## ordered MgTe0.5Se0.5 (space group #160)
DFT (r2SCAN) results
electronic permittivity by r2SCAN: 4.66

## NiTeO3 (space group #62)
r2SCANh results
largest atomic moment: 1.69 μB
magnetisation: 0.00 T
lead of parallel spins over the best other order: -25 meV per magnetic atom
experimental value: ordered moment 1.88 μB (for Ni, along b, 2.5 K, neutron powder diffraction)

## HgMgSeS (space group #156)
r2SCAN+rVV10 results
bulk modulus: 55 GPa

## PdRb2Cl3F (space group #38)
BSE on r2SCAN results
linear dichroism of the F K edge: 3.51 Mb
depth of the F K edge's first peak under the conduction band by the Bethe-Salpeter equation: 3.0 eV

## ordered ZnTe0.5Se0.5 (space group #122)
a model fitted to full electron-phonon transport (PBEsol, on bands fitted to HSE06's) results
best power factor with electrons, as a mean over directions, by a model fitted to full matrix elements: 6.5 μW/(cm K²)

## PtGeSe (space group #29)
r2SCAN+rVV10 results
shear modulus: 79 GPa
Young's modulus: 200 GPa

## Ca3Cu4Si4 (space group Immm), (011) surface
DFT (r2SCAN) results
work function: 2.7 eV

## Na4SnO3 (space group Cc)
r2SCAN+rVV10 results
shear modulus: 25 GPa
Young's modulus: 63 GPa

## (010)-oriented high-temperature WLa2O6 surface
DFT (r2SCAN) results
ionization energy: 6.5 eV

## TaScN2 (space group #194)
DFT (r2SCAN) results
bulk modulus: 293 GPa

## Ca3Sb2O (space group #63)
r2SCAN+rVV10 results
density: 4.20 g/cm³
energy above competing phases: 64 meV/atom
cohesive energy: 4.28 eV/atom
states at Fermi level: 0.13 per eV per atom

## HfCa2O4 (space group #61), wavelength: 193, thickness: 2000, diameter: 50, bias: 3, gap: HSE06, bands: semilocal, electron mobility: 50
a device simulation on DFT inputs results
remark: with an input set by hand
mobility of electrons in the photodiode: 50.0 cm²/(V s)

## Cu3AsSe3S (space group #8)
hybrid DFT (HSE06) results
calculated band gap: 0.5 eV

## Ti3PtC (space group Cmcm)
DFT (r2SCAN) results
net magnetic moment: 0.0 μB/atom

## SnRb2O2 (space group #19)
DFT (r2SCAN) results
formation energy: -1.5 eV/atom

## La3BaSe4 (space group #194)
r2SCAN+rVV10 results
volume: 30 Å³/atom